DFT results

spinel GeSi₂N₄, at 5 GPa by DFT (PBEsol) -> volume 8.6 Å³ per atom
Cu5Ni [P4/mmm] by SevenNet-0 (machine-learned potential) -> energy of formation 0.01 eV per atom
delafossite AlAgO₂ [R3̄m], +0.8% biaxial strain in the (0001) plane by r2SCAN meta-GGA -> lowest optical phonon at the zone centre (negative if imaginary) 98.17 cm⁻¹, mean lattice thermal conductivity at 300 K 40.27 W/(m K), lattice thermal conductivity across the c axis at 300 K 41.90 W/(m K), lattice thermal conductivity along the c axis at 300 K 37.02 W/(m K), mean lattice thermal conductivity at 300 K with a single isotope of each element 40.75 W/(m K)
Ag₃PS₄ [Pmn2₁], -1% biaxial strain in the (100) plane by r2SCAN meta-GGA (remark: without LO-TO splitting) -> top optical phonon 536 cm⁻¹
ZnIrCu₂ [P4/mmm] by MS-B86bl -> density of states within about 0.2 eV of the Fermi level 0.485 states/eV per atom, mean Fermi velocity 5.085 10⁵ m/s
AlB2-type ScB₂ [P6/mmm], +3% uniaxial strain along [0001], other dimensions held by r2SCAN meta-GGA -> density of states within about 0.2 eV of the Fermi level 0.301 states/eV per atom, mean Fermi velocity 6.188 10⁵ m/s, energy relative to the unstrained cell 10.87 meV/atom, uniaxial stress, positive in tension 11.12 GPa
Ti₄HfS₃Se₇ [P3m1] by r2SCAN meta-GGA -> density of states within about 0.4 eV of the Fermi level 0.284 states/eV per atom
Mo3S2SeTe3 [Cm], at 2 GPa by r2SCAN+D3(BJ) -> calculated smallest direct gap 1.147 eV
SnSi2C3 [Imm2] by DFT-LDA -> volume 11.7 Å³ per atom
LuGeNO₂ [Imma], on the lattice of LaGeNO2 by r2SCAN meta-GGA -> calculated band gap 1.14 eV
Al₃N₂As [P6₃mc] by r2SCAN meta-GGA -> energy of formation -0.88 eV per atom
V5Ni [P2/m] by r2SCAN meta-GGA -> lattice constant a 2.996 Å, lattice constant b 4.183 Å, lattice constant c 6.263 Å, density 6.828 g/cm³, mean distance to the nearest neighbour 2.505 Å, β of the conventional cell 103.8 °
AgSr₂Si [Amm2] by MACE-MPA-0 (machine-learned potential) (remark: doubtful: it relaxed to a cell whose proportions differ from the given one's by over 8%) -> volume 30.7 Å³ per atom
BiTaSe4 [I41/a] by MACE-MPA-0 (machine-learned potential) -> volume 28.7 Å³ per atom
InAgNi [F4̄3m] by PET-OMat-S (machine-learned potential) -> energy of formation 0.10 eV per atom
IrLu₂MgO₆ [R3̄], on the lattice of MgLu2CoO6 by r2SCAN meta-GGA -> lowest optical phonon at the zone centre (negative if imaginary) -95.09 cm⁻¹
GaNi₄Sc [F4̄3m] by SCAN -> volume 12.4 Å³ per atom
rock-salt RbH [Fm-3m] by HSE06 hybrid DFT -> calculated band gap 3.86 eV [measured: optical gap = 4.91 eV (at an unstated temperature, by optical transmission)]
Mo₂ReS₃Se₂Te [Cm] by DFT-LDA (remark: doubtful: the cell and its end members may not have kept one structure) -> energy of mixing from Mo3S3Se2Te and Re3S3Se2Te in the Cm structure 21.69 meV/atom
ZrBaO₃ [I4/mcm], +1.5% shear strain between [110] and [001] by DFT (PBEsol) -> lowest optical phonon at the zone centre (negative if imaginary) 29.12 cm⁻¹, mean electronic relative permittivity 4.944, long-wavelength refractive index (mean over directions) 2.224 [measured: unstrained ZrBaO3 (Pm-3m): electronic permittivity = 4]
LaYO3 [P-3m1], at 5 GPa by HSE06 hybrid DFT -> calculated band gap 5.50 eV
NaK2I3 [I4/mmm] by DFT-LDA -> hole mass (harmonic mean over directions) 0.860 m_e, shear modulus (Hill average) 8.08 GPa, Young's modulus (Hill average) 21.24 GPa, elastic constant C11 29.32 GPa, elastic constant C12 22.32 GPa
ZnCoHf₂Ge₂ [P3m1] by r2SCAN meta-GGA -> density 10.88 g/cm³, mean distance to the nearest neighbour 2.531 Å, lattice constant a 4.154 Å, lattice constant c 6.396 Å, mean distance from the Zn site to its 7 nearest neighbours 2.652 Å
Ag2O3 [Fdd2] by DFT (PBEsol) -> volume 12.4 Å³ per atom [measured: volume = 12.36 Å³/atom (diffraction)]
Y₃LaTe₄F₄ [P2/m] by DFT-LDA (remark: doubtful: the gap is so narrow that the bands may be inverted) -> mean electron mass 0.33 electron masses
NbSr₂O₄ [I4/mmm], at 5 GPa by r2SCAN meta-GGA -> change in volume -3.239 %
ordered Ga₀.₄Al₀.₆As [Cm], -2.4% uniaxial strain along [100] by DFT (PBEsol) (remark: without LO-TO splitting) -> top optical phonon 371 cm⁻¹
La2AlGaO6 [R-3] by r2SCAN meta-GGA -> volume 11.3 Å³ per atom
chalcopyrite ZnSiP₂ [I4̄2d], +1.6% uniaxial strain along [100] by HSEsol -> volume 18.8 Å³ per atom
NbHfCN [R3m] by DFT (PBEsol) -> density of states within about 0.2 eV of the Fermi level 0.330 states/eV per atom, mean Fermi velocity 6.746 10⁵ m/s
Zn₂Cd₂SSe₃ [R3m] by Stillinger-Weber (force field) (remark: without LO-TO splitting) -> top optical phonon 417 cm⁻¹
In₂Se [P3̄m1], -1.5% biaxial strain in the (11-20) plane by DFT (PBEsol) (remark: without LO-TO splitting) -> top optical phonon 136 cm⁻¹